Simulation summary

Calculations on Ba2AgCu [R3m] (-1% biaxial strain in the (11-20) plane) with r²SCAN yield a density of states N(E) averaged over approximately E_F ± 0.2 eV of 0.687 states/eV per atom, a mean Fermi speed of 3.669 10⁵ m/s, an elastic strain energy of 0.789 meV/atom and a mean in-plane normal stress in the tension-positive convention of -0.319 GPa.

Calculations on La₂Ni₂SiP [P-6m2, hexagonal] with PBEsol (remark: without LO-TO splitting) yield a highest optical phonon frequency at Γ of 342 cm⁻¹.

Calculations on ScAu5 [F-43m] with LDA yield a formation energy per atom of -0.29 eV atom⁻¹.

With r2SCANh, we obtain for CaRuO₄ [I4₁/a, tetragonal] a net magnetization of 0.00 Bohr magnetons per atom.

With PBEsol, we obtain for MgGaNO [Pca2₁, orthorhombic] a calculated band gap of 2.07 eV.

With EV93, we obtain for Ca₄Pt₂FeNiN₂ [I4/mmm, tetragonal] (-0.8% biaxial strain in the (001) plane) a density of states N(E) averaged over approximately E_F ± 0.2 eV of 0.335 states/eV per atom, a spin polarisation of the electronic states near the Fermi level of 23.50 % and a maximum local spin moment of 2.179 Bohr magnetons.

With HSE06, we obtain for CaB₂S₄ [Cccm, orthorhombic] a calculated direct band gap of 3.315 eV.

Calculations on L12 Pt3Ti [Pm-3m] with sX-LDA yield a mean atomic volume of 14.4 Å3/atom. Experimentally, it has a volume of 14.80 Å³/atom (diffraction).

With HSE06, we obtain for BaMg₅P₄ [P-3m1, trigonal] (+1.5% uniaxial strain along [1-100]) a calculated direct band gap of 2.198 eV.

Calculations on PbSn₃Te₄ [Cmmm, orthorhombic] with HSE06 yield a calculated band gap of 0.37 eV.

Calculations on ScGaAl2N4 [Cmmm] (+1.5% uniaxial strain along [100]) with TM yield a calculated band gap of 2.16 eV.

With PET-OMAD-S (machine-learned potential), we obtain for ScAlN2 [R-3m] (-1.6% uniaxial strain along [11-20]) a mean atomic volume of 9.6 Å3/atom.